Calculated properties

1. ZrS2 (R-3m): PBE0 calculated smallest direct gap 3.100 eV
2. SnC (P4₂/mnm, #136): r2SCANh calculated band gap 1.80 eV
3. Ni10SnSb (C2/m): GGA-PBEsol formation energy -0.11 eV per atom
4. HfSi3CGe3 (R3m): PET-OMat-S (machine-learned potential) shear modulus (Hill average) 41.01 GPa, Young's modulus (Hill average) 106.8 GPa, elastic constant C11 155.9 GPa, elastic constant C12 61.39 GPa, elastic constant C13 53.99 GPa, elastic constant C33 160.5 GPa
5. LaZnAsN (R3m): SOGGA volume 19.8 Å³ per atom
6. MnPt₅ (Cmmm, #65): DFT-LDA density of states within about 0.2 eV of the Fermi level 1.138 states/eV per atom, spin polarisation near the Fermi level 23.24 %, largest spin moment on one atom 3.572 μB
7. TiCo5 (Cmmm): r²SCAN (remark: doubtful) formation energy -0.13 eV per atom
8. ordered SrRu₂Si₁.₅Ge₀.₅ (Amm2, #38), pressurized to 10 GPa: GGA-PBEsol (remark: without LO-TO splitting) highest zone-center phonon 428 cm⁻¹
9. Sr₂CuO₂F (R3̄m, #166): r2SCANh calculated band gap 3.50 eV
10. NaSbTe₂ (C2/m, #12): GGA-PBEsol (remark: doubtful: it relaxed to a cell whose proportions differ from the given one's by over 8%) static dielectric constant 49.4
11. ordered ZrSe₀.₂₅S₀.₇₅ (I4mm, #107): optB88-vdW (remark: doubtful: it includes the strain energy of another functional's geometry) energy of mixing from ZrS and ZrSe in the P4/nmm structure 18.29 meV/atom
12. Zn₆TiO₈ (Fm3̄m, #225), +1.5% strain along [111], no Poisson relaxation: HSE calculated smallest direct gap 3.206 eV
13. Ti₂PtPdGa₂ (P6̄m2, #187): PET-OMAD-S (machine-learned potential) (remark: without LO-TO splitting) highest zone-center phonon 287 cm⁻¹
14. Ca₆Pd₂SbAu₃ (Immm, #71): r²SCAN density of states within about 0.4 eV of the Fermi level 0.406 states/eV per atom, highest zone-centre vibration of the computed cell 215.3 cm⁻¹, energy of mixing from Ca2PdAu and Ca2SbAu in the Fm-3m structure 23.36 meV/atom
15. FeAsF₆ (R3̄, #148): r2SCANh (remark: not the ground state) volume 13.5 Å³ per atom
16. BaHfN₂ (I4̄2d, #122): M05-2X calculated band gap 5.69 eV; vs experiment: BaHfN2 (P4/nmm): band gap 2.17 eV (polycrystal, optical absorption edge)